r²SCAN gives In2Pd8Se (P4/mmm) a DOS within ~0.4 eV of E_F of 0.317 states/eV per atom.

PBE predicts that AlGaNP (Pmc21) has a directionally averaged hole effective mass (harmonic mean) of 0.404 m₀.

PET-MAD-S 1.6 (machine-learned potential) gives B20 CoSi (P213) a lowest zone-center optical phonon frequency (negative if imaginary) of 185.5 1/cm.

LDA gives a 2D sheet of GaSe (+1% in-plane biaxial strain) a calculated band gap of 1.92 eV.

PBE predicts that MoW2VSi8 (P2/m) (biaxially strained by +1% in the (010) plane) has a volume of 13.7 A^3/atom.

PBEsol predicts that SnCdO3 (C2/m) (biaxially strained by -1.6% in the (100) plane) has a volume of 13.5 A^3/atom.

In experiments on unstrained SiC (R3m), the volume is 10.35 Å³/atom (diffraction). PBE predicts that 4H-SiC (P63mc) (biaxially strained by -2.4% in the (0001) plane) has a volume of 10.1 A^3/atom.

When unstrained Mn2N (orthorhombic, Pbcn) is measured, the ordered moment is 1.6 μB (for Mn, 120 K). LDA gives zeta-Mn2N (Pbcn) (+2.4% uniaxial strain along [001]) a DOS within ~0.4 eV of E_F of 1.047 states/eV per atom, a spin polarization P close to the Fermi level of 7.93 % and a maximum spin magnetic moment on a single atom of 1.687 Bohr magnetons.

PBEsol gives FeHfGe (P-62m) (under biaxial strain of -3% in the (10-10) plane, other dimensions fixed) (remark: doubtful) a strain-induced change in total energy of 38.92 meV per atom.

PBEsol gives Ag3Cu3Sn2 (Pmm2) (-1.5% biaxial strain in the (001) plane) a longest Cu bond length in the first coordination shell of 3.044 Å and an ε_⊥ (normal to the (001) plane) of 2.541 %.

PBEsol gives Cs2Pb2Cl3IBr2 (Pmm2) a volume of 39.3 A^3/atom.

r²SCAN gives 3C-GeC a volume of 11.9 A^3/atom.